| crystal | space group | case | method | remark | result | experiment |
|---|---|---|---|---|---|---|
| TiNbSi₂ | Immm, orthorhombic | - | optB88-vdW | doubtful: it includes the strain energy of another functional's geometry | formation energy -0.4 eV atom⁻¹ | - |
| RuIr3O8 | C2/m | - | r2SCAN | - | minimum first-shell coordination distance d_min of Ir 1.962 Å; maximum first-shell Ir–neighbour separation r_max 2.007 Å | - |
| InGa₃O₆ | R3, rhombohedral | ε_[0001] = +1.2%, uniaxial | PET-OMAD-S (machine-learned potential) | - | ΔE vs. the undeformed cell 1.139 meV/atom; uniaxial stress (+ tensile, − compressive) 2.782 GPa | - |
| V₄Ni₄SnSi₃ | P-43m, cubic | - | vdW-DF-cx | - | magnetization M 0.3 μ_B/atom | - |
| Al₃GaSb₂As₂ | Cmm2, orthorhombic | +2.4% equibiaxial strain in (001) | PBEsol | - | hole conductivity effective mass (directional harmonic mean) 0.103 m₀; ΔE vs. the undeformed cell 8.125 meV/atom; mean in-plane normal stress in the tension-positive convention 2.062 GPa | - |
| Ti₃C₂Si MAX phase | - | - | LDA | - | computed band gap 0.0 eV | band gap = 0 eV (a metal, no gap) |
| Hg4BeTe5 | Imm2 | - | MACE-MPA-0+D3(BJ) (machine-learned potential) | - | volume 32 Å3/atom | - |
| Li₂AgAuPd₂O₄ | Pmm2, orthorhombic | - | PBE | - | volume 13 Å3/atom | - |
| ZrTi₇N₈ | P2/m, monoclinic | +3.6% strain along [001], no Poisson relaxation | GFN1-xTB (tight binding) | - | ΔE vs. the undeformed cell 14.88 meV/atom; uniaxial stress (+ tensile, − compressive) 12.23 GPa | - |
| delta-NbN | - | - | r2SCAN | - | volume 11 Å3/atom | volume = 10.50 Å³/atom (diffraction) |
| GaAlN₂ | P3m1, trigonal | - | PET-MAD-S 1.6+D3(BJ) (machine-learned potential) | - | modulus of rigidity (Hill average) 118.3 GPa; E_Hill 295.9 GPa; elastic stiffness constant C11 372.3 GPa; elastic stiffness constant C12 128.4 GPa; elastic stiffness constant C13 98.76 GPa; elastic stiffness constant C33 386.4 GPa | - |
| RuMo3Si8 | Cmmm | -1% uniaxial strain along [010] | PET-OMat-S (machine-learned potential) | - | volume 15 Å3/atom | - |
| BaAlSiH | P3m1, trigonal | -0.8% equibiaxial strain in (0001) | PBEsol | - | lattice constant a 4.265 Å; c 5.106 Å; crystallographic density D_x 3.992 g/cm^3; mean distance to the closest neighbouring atom 2.132 Å; minimum first-shell coordination distance d_min of H 1.747 Å; maximum first-shell H–neighbour separation r_max 1.747 Å | unstrained BaAlSiH (P3m1): a = 4.309 Å (powder) |
| CoNi₂Si₆ | P-3m1, trigonal | - | PBEsol | - | lattice constant a 3.783 Å; c 9.240 Å; crystallographic density D_x 5.000 g/cm^3; mean distance to the closest neighbouring atom 2.292 Å; minimum first-shell coordination distance d_min of Co 2.264 Å; maximum first-shell Co–neighbour separation r_max 2.301 Å | - |
| Al₃As₂Sb | P3m1, trigonal | - | PBEsol | - | bulk modulus B_0 64 GPa | - |
| TaWSe4 | P-6m2 | - | LAK | - | electronic density of states near the Fermi level (within about 0.2 eV) 0.398 states/eV per atom | - |
| YAlO₃ | R-3c, rhombohedral | - | WC | - | computed smallest direct gap 5.040 eV | - |
| In₂GaAl₃N₆ | Cm, monoclinic | - | PBE0@PBE | - | computed smallest direct gap 3.262 eV | - |
| Pb2CGe | P-4m2 | - | PET-OMat-S (machine-learned potential) | - | formation energy 1.0 eV atom⁻¹ | - |
| SnGe6Si | Cm | -1.5% biaxial strain in the (001) plane | PET-OMAD-S (machine-learned potential) | - | volume 23 Å3/atom | - |
| MnZn₄ | Im-3m, cubic | ε_[001] = +1%, uniaxial | PBE | not the ground state | highest spin moment of any atom 2.806 μB; ΔE vs. the undeformed cell -0.503 meV/atom; uniaxial stress (+ tensile, − compressive) -0.597 GPa | - |
| fcc Ni | - | initial structure: fcc | RPBE | - | magnetization M 0.7 μ_B/atom | saturation moment per atom = 0.6 μB (bulk) |
| Mg3ZnS4 | C2/m | +2.4% biaxial strain in the (010) plane, other dimensions held | PBEsol | - | hole conductivity effective mass (directional harmonic mean) 0.672 m₀; ΔE vs. the undeformed cell 11.17 meV/atom; mean in-plane normal stress in the tension-positive convention 4.295 GPa | - |
| In3GaSe3S | P3m1 | - | r²SCAN+D3(BJ) | without LO-TO splitting | highest optical phonon frequency at Γ 279 cm^-1 | - |